Computed values

Crystal	Space group	Case	Theory	Remark	Result	experiment
InGaS3	Cmc21	-	PBEsol+D3(BJ)	-	theoretical minimum vertical band gap 1.860 eV	InGaS3 (P61): band gap = 2.73 eV (imaging spectroscopic ellipsometry)
KSnH	Ama2	(100) facet, 14.0 Å thick film	TASK	-	theoretical minimum vertical band gap 0.434 eV	-
ordered Ga0.25Al0.75P0.75As0.25	P3m1	(11-20) facet, 3.9 Å thick film	DFT-PBEsol	-	theoretical minimum vertical band gap 2.149 eV	-
TiGeTe6	C2/m	isolated sheet, thickness 1 layer	HSE06+D3(BJ)	-	theoretical minimum vertical band gap 0.853 eV; hole conductivity effective mass (directional harmonic mean) 0.137 m_e	-
W2S3Te	C2/m	sheet, 2 layers	HSE12s	-	theoretical minimum vertical band gap 1.902 eV	-
ScIrO4	P21/c	(001) facet, 10.5 Å thick film	HISS	doubtful	theoretical minimum vertical band gap 0.461 eV	-
CdSnSb2	-	(110) thin film, around 14 angstroms thick, outermost antimony swapped out for bismuth	hybrid DFT (HSE06)	-	theoretical minimum vertical band gap 0.944 eV	-
MgLa2PtO6	P21/c	(010) surface, 5.6 Å film	hybrid DFT (HSE06)	-	theoretical minimum vertical band gap 1.965 eV	-
LaAgOSe	P4/nmm	-	r2SCAN+D3(BJ)-ATM	-	theoretical minimum vertical band gap 1.706 eV	-
USb2O6	C2/m	isolated sheet, 2 monolayers	HSE06+D3(BJ)	-	theoretical minimum vertical band gap 3.123 eV	-
NH4At	P-43m	(110) facet, 12.3 Å thick film	hybrid DFT (HSE06)	-	theoretical minimum vertical band gap 3.183 eV	-
ordered LiBr0.5I0.5	Cm	(010) facet, 6.5 Å thick film	HISS	-	theoretical minimum vertical band gap 5.857 eV	-